Q: What does PBEsol give for UCd₂O₅ [C2/c] (+1% isotropic strain within the (001) plane)?
A: The static k value is 15.0.

Task: estimate the PBEsol result for Na2H2Te [C2/c].
Answer: static k value 8.7

Q: What does r2SCAN give for cubic BaZrO₃ [Pm3̄m] (-2% isotropic strain within the (110) plane) (remark: doubtful: two programs disagree under PBEsol)?
A: The static k value is 51.3.
Experiment gives unstrained BaZrO3 (cubic perovskite, Pm-3m) a static permittivity of 43.

Task: estimate the PBEsol result for ordered KBr₀.₅I₀.₅ [P4/mmm].
Answer: static k value 6.3

Q: What does PBEsol give for AgCd₂AlS₄ [I4̄2m] (remark: doubtful)?
A: The static k value is 9.2.

Q: What does PBEsol give for Cs₂UO₂Br₄ [C2/m]?
A: The static k value is 7.2.

Task: estimate the PBEsol result for AuScSe₂ [P3m1] (remark: doubtful).
Answer: static k value 30.7

Q: What does PBEsol give for CsScH₂P₂O₈ [P2₁/c] (uniaxial ε_[100] = +4.5%, ε_⊥ = 0)?
A: The static k value is 9.8.

Q: What does PBEsol give for CaCdC₂O₆ [R3̄]?
A: The static k value is 9.5.

Task: estimate the PBEsol result for La₂WO₆ [Pmn2₁] (under biaxial strain of -2.25% in the (001) plane, other dimensions fixed).
Answer: static k value 20.1

Q: What does PBEsol give for Cs3SO4F [P-43m]?
A: The static k value is 7.2.

Task: estimate the PBEsol result for KO₃Br [P2₁/m].
Answer: static k value 5.8
Experiment gives KO3Br (R3m) a static permittivity of 7.3 (295 K, dielectric measurement at 2 MHz).